Calculated properties

## hexagonal Sn2Mn3Ge [P6/mmm, #191], double counting: fixed, kelvin: 600
r2SCAN+DMFT at 600 K with a fixed double counting results
magnetic ions' share of the states at the poorer edge of the gap by DMFT, taken as 0 if there is no gap or a wide band sets it: 0.00 %

## hexagonal Ru19Sc5P12 [P-62m, #189]
r²SCAN results
theoretical band gap: 0.0 eV

## LaPtGa [Pnma]
r²SCAN results
shear modulus: 26 GPa
Young's modulus: 72 GPa

## hexagonal VScB4(10-12) slab [P6/mmm, #191]
r²SCAN results
surface energy: 2.8 J/m2

## anti-Ruddlesden-Popper Sr4Sb2O [I4/mmm, #139]
G0W0@r2SCAN (with r2SCAN's spin-orbit coupling added) results
theoretical least direct gap by G0W0 with spin-orbit coupling: 2.03 eV
theoretical excess of the least direct gap over the band gap by G0W0 with spin-orbit coupling: 0.15 eV

## pyrochlore scandium disilicate [Fd-3m, #227], manganese-for-silicon substitution
r2SCAN, against HSE06's band edges results
defect's donor level, below the conduction-band bottom: 4.93 eV
defect's acceptor level, above the valence-band top: 3.98 eV
defect's deepest level, from the nearer band edge: 1.69 eV
peak of the defect's emission: 3.17 eV
defect's classical barrier to capture: 3.11 eV

## MnPSe3 [R-3]
r2SCAN+rVV10 results
shear modulus: 18 GPa
Young's modulus: 45 GPa

## sinoite (disilicon dinitride oxide), neutral missing nitrogen atom, N-rich conditions
r²SCAN results
formation energy: 5.9 eV

## Hf3TiC4 [R-3m], (01-18) surface
r²SCAN results
remark: on (01−18), C next to Hf, H to C
energy of CH4's fragments side by side in r2SCAN: 0.62 eV

## tetragonal In4Zn7MgAg4Te16 [I-4, #82]
HSEsol results
volume: 31 Å³/atom

## tetragonal V2CoK2O7(001) slab [P-42_1m, #113]
r2SCAN+U results
adsorption energy of H on an anion: 0.10 eV

## cubic Ba (barium) [Im-3m, #229], NM calculation
r²SCAN results
volume: 65 Å³/atom
experiment: Ba (Im-3m): volume = 63.44 Å³/atom (300 K, diffraction)